Simulation summary

Sc2InN3 [Immm]
functional: PBEsol
θD from elastic constants: 679.6 K

Ti4V2CN [P-3m1], on the lattice of Ti4Al2CN
functional: PBEsol
average DOS within approximately ±0.2 eV of the Fermi level: 1.216 states/eV per atom

diamond-cubic germanium
functional: r2SCAN
mean atomic volume: 22.9 A^3/atom
experiment: volume 22.63 Å³/atom (diffraction)

NbTaMo2 [Fm-3m, cubic]
functional: r2SCAN
remark: without LO-TO splitting
highest-frequency Γ mode without LO–TO splitting: 248 cm⁻¹

Hg3PbF8 [Pm-3m, cubic]
functional: LDA
effective mass of electrons: 6.69 m0

TiCu2Al [P4mm, tetragonal]
functional: PBEsol
mean atomic volume: 13.4 A^3/atom
experiment: TiCu2Al (Fm-3m): volume 13.66 Å³/atom (diffraction)

K2PtBr4 [P4/mmm], +2% biaxial strain in the (001) plane, other dimensions held
functional: r2SCAN
theoretical direct gap Eg,dir: 1.741 eV

zinc-blende GaP [F-43m]
functional: revTPSS
effective mass of electrons: 0.30 m0
experiment: electron mass 0.25 m_e (n-type, cyclotron mass, B along [100], pulsed-field cyclotron resonance)

D022 vanadium trialuminide, at 12 GPa
functional: PBE
remark: doubtful
average DOS within approximately ±0.2 eV of the Fermi level: 0.176 states/eV per atom

PtRu3 [P-6m2, hexagonal]
functional: PBEsol
mean atomic volume: 13.8 A^3/atom

niobium indium carbide MAX phase
functional: PBE
average DOS within approximately ±0.2 eV of the Fermi level: 0.455 states/eV per atom

Cd2ZnTe3 [I-4m2]
functional: PBEsol
remark: without LO-TO splitting
highest-frequency Γ mode without LO–TO splitting: 174 cm⁻¹

K2O6BrCl [R3m, rhombohedral]
functional: r2SCAN
effective mass of electrons: 0.92 m0

CaMg2Sb2 [P-3m1, trigonal]
functional: PBEsol
remark: without LO-TO splitting
highest-frequency Γ mode without LO–TO splitting: 244 cm⁻¹

WTaCuAl5 [P4/mmm, tetragonal]
functional: PBEsol
electron-phonon resistivity at 300 K: 67.3 μΩ·cm

body-centered cubic tungsten
functional: PBE
mean atomic volume: 16.1 A^3/atom
experiment: volume 15.85 Å³/atom (298 K, diffraction)

wurtzite AlN [P63mc], -0.5% biaxial strain in the (10-10) plane
functional: GLLB-SC
effective mass of electrons: 0.32 m0

WN (tungsten mononitride) [P6_3/mmc, hexagonal]
functional: PET-OMAD-S (machine-learned potential)
ΔHf: -0.07 eV/atom
experiment: WN (δ, WC-type, P-6m2): formation enthalpy -24.5 kJ/mol (298 K)

LaGa2 [P6/mmm, hexagonal]
functional: PET-OMat-S (machine-learned potential)
mean atomic volume: 24.1 A^3/atom
experiment: volume 23.71 Å³/atom (diffraction)

Cu3Au [Fm-3m, cubic]
functional: PBEsol
mean atomic volume: 12.9 A^3/atom
experiment: Cu3Au (Pm-3m): volume 13.08 Å³/atom (diffraction)

rock-salt magnesium sulfide [Fm-3m, cubic], at 10 GPa
functional: revTPSS
hole conductivity effective mass (directional harmonic mean): 0.499 m0

Pb2SnS2Se [P-3m1, trigonal]
functional: PBEsol
bulk elastic modulus: 58 GPa

hexagonal rhenium diboride, +0.5% uniaxial strain along [0001]
functional: PBE
mean atomic volume: 9.2 A^3/atom
experiment: unstrained ReB2 (P63/mmc): volume 9.08 Å³/atom (diffraction)

cubic strontium chloride
functional: PBE
effective mass of electrons: 0.39 m0

rhombohedral germanium telluride, +1% biaxial strain in the (0001) plane
functional: r2SCAN
unit-cell parameter a: 4.229 Å
lattice parameter c: 10.91 Å
crystallographic density Dx: 5.900 g/cm3
average distance from each atom to its closest neighbor: 2.829 Å
shortest Te nearest-neighbour distance: 2.829 Å
longest Te–neighbour distance in the first coordination sphere: 3.293 Å
experiment: unstrained GeTe (rhombohedral, R3m): a = 4.156, c = 10.663 Å (hexagonal axes); unstrained GeTe (rhombohedral, low-temperature, R3m): density 6.2 g/cm³ (experimental density)

Ru3Rh [Pm-3m, cubic]
functional: r2SCAN
average distance from each atom to its closest neighbor: 2.681 Å
unit-cell parameter a: 3.791 Å
avg. distance from Rh to its 12 NNs: 2.681 Å
avg. distance from Ru to its 12 NNs: 2.681 Å

Sr2Si [Pnma]
functional: PET-OMAD-S (machine-learned potential)
bulk elastic modulus: 29 GPa

fcc copper
functional: PBE+D3
average DOS within approximately ±0.4 eV of the Fermi level: 0.319 states/eV per atom

Rb6TeSe2 [Immm, orthorhombic]
functional: LDA
bulk elastic modulus: 17 GPa

fluorite-type cobalt disilicide
functional: r2SCAN
average DOS within approximately ±0.2 eV of the Fermi level: 0.321 states/eV per atom
average Fermi velocity: 7.906 10⁵ m/s
direction-averaged Drude plasma frequency: 6.593 eV
orientation-averaged ρλ product: 9.235 10⁻¹⁶ Ω m²
experiment: plasma energy 5.8 eV (optical)

dolomite-type MgB2SnO6
functional: PET-OMAD-S (machine-learned potential)
remark: without LO-TO splitting
highest-frequency Γ mode without LO–TO splitting: 1222 cm⁻¹

HfZr2TiN4 [I-4m2]
functional: r2SCAN
bulk elastic modulus: 271 GPa